We ran r2SCAN meta-GGA on cubic Sc₂GeS₄ (#227) and found that its mean atomic volume is 22.5 A^3/atom. When NiZn2In (P63/mmc) is calculated with OFR2, the mean atomic volume is 15.3 A^3/atom. We ran MACE-MPA-0 (machine-learned potential) on Rb2Al2PbSn (P4mm) and found that its mean atomic volume is 33.7 A^3/atom. We ran r2SCAN meta-GGA on hexagonal PtZn₂Sn (#194) and found that its mean atomic volume is 17.7 A^3/atom. When rhombohedral MoPt₃ (#166) is calculated with HISS, the mean atomic volume is 15.0 A^3/atom. When orthorhombic ordered ZnSn₀.₅Ge₀.₅N₂ (#31) is calculated with r2SCAN meta-GGA, the mean atomic volume is 12.4 A^3/atom. We ran r2SCAN meta-GGA on HgZn3Se2Te2 (Pmm2) and found that its mean atomic volume is 27.0 A^3/atom. When orthorhombic ordered Cd₀.₅Mg₀.₅Se₀.₅Te₀.₅ (#31) is calculated with GGA-PBEsol, the mean atomic volume is 30.1 A^3/atom. We ran r2SCAN meta-GGA on monoclinic Hf₂Ag₂ZnF₁₄ (#12) and found that its mean atomic volume is 14.1 A^3/atom. We ran MACE-MPA-0 (machine-learned potential) on orthorhombic Al₂Ga₂N₂PAs (#38) (Amm2 atomic arrangement with 50% mixed pairs) (remark: doubtful: it relaxed to a cell whose proportions differ from the given one's by over 8%) and found that its mean atomic volume is 15.8 A^3/atom. We ran GGA-PBEsol on TiNb2Mn3 (P4/mmm) and found that its mean atomic volume is 13.5 A^3/atom. When Ta2NiAs (P21/m) (+2% biaxial strain in the (100) plane) is calculated with MACE-MPA-0 (machine-learned potential), the mean atomic volume is 15.6 A^3/atom. We ran GGA-PBEsol on monoclinic Y₃PS₂ (#12) (Immm-type ordering) and found that its mean atomic volume is 20.9 A^3/atom. We ran r2SCAN meta-GGA on tetragonal ordered Sr₀.₅Ca₀.₅TiN₂ (#99) and found that its mean atomic volume is 14.0 A^3/atom. When NaCdCO3F (P-6m2) is calculated with GGA-PBEsol, the mean atomic volume is 13.2 A^3/atom. When tetragonal Ti₂CrN₃ (#139) (-0.75% (001) biaxial strain) is calculated with DFT-LDA, the mean atomic volume is 8.7 A^3/atom. When hexagonal ZnTe (zinc telluride) (#194) (relaxed from P63/mmc) is calculated with DFT-LDA, the mean atomic volume is 27.2 A^3/atom. Measurements on ZnTe (F-43m) find a volume of 28.08 Å³/atom (diffraction). We ran HSE06 hybrid DFT on tetragonal Ba₂Pt₂Pd₂Sb₃ (#119) and found that its mean atomic volume is 25.5 A^3/atom. We ran r2SCAN+D3(BJ) on monoclinic C₁₈H₈N₄S₂ (#12) and found that its mean atomic volume is 10.5 A^3/atom. We ran GGA-PBEsol on cubic AlYZn₂ (#225) and found that its mean atomic volume is 17.8 A^3/atom. When orthorhombic KTlCdSnS₄ (#23) is calculated with r2SCAN meta-GGA, the mean atomic volume is 25.9 A^3/atom. We ran SevenNet-l3i5 (machine-learned potential) on FeAl (Pm-3m) (+1.6% biaxial strain in the (111) plane) and found that its mean atomic volume is 12.1 A^3/atom. When unstrained FeAl (Pm-3m) is measured, the volume is 12.32 Å³/atom (diffraction). We ran MACE-MPA-0 (machine-learned potential) on hexagonal Mg₂Lu₂O₅ (#194) and found that its mean atomic volume is 13.7 A^3/atom. When hexagonal LiBaBi (#194) is calculated with GGA-PBEsol, the mean atomic volume is 32.1 A^3/atom. We ran SCAN+rVV10 on LiFeSn2O6 (R3) (spins parallel) and found that its mean atomic volume is 10.9 A^3/atom. When orthorhombic Cr₂TaMoC₄ (#25) (+0.75% axial strain in the [010] direction) is calculated with GGA-PBEsol, the mean atomic volume is 9.5 A^3/atom. When tetragonal CaMgNiGa₂ (#123) is calculated with OFR2, the mean atomic volume is 19.4 A^3/atom. We ran r2SCAN meta-GGA on SnPtS2Te2 (Imm2) (-2% uniaxial strain along [010]) and found that its mean atomic volume is 26.4 A^3/atom. When cubic Cr₂CoGe (#216) is calculated with r2SCAN meta-GGA (remark: doubtful), the mean atomic volume is 12.6 A^3/atom. We ran rVV10 on triclinic C₁₆H₄Br₄N₄ (#2) (+3.6% (100) biaxial strain) and found that its mean atomic volume is 13.9 A^3/atom. We ran r2SCAN+rVV10 on orthorhombic PtZn₇Cd (#42) and found that its mean atomic volume is 14.5 A^3/atom. When tetragonal Nb₃In (#123) is calculated with vdW-DF2, the mean atomic volume is 20.3 A^3/atom. Measurements on Nb3In (Pm-3n) find a volume of 18.64 Å³/atom (diffraction).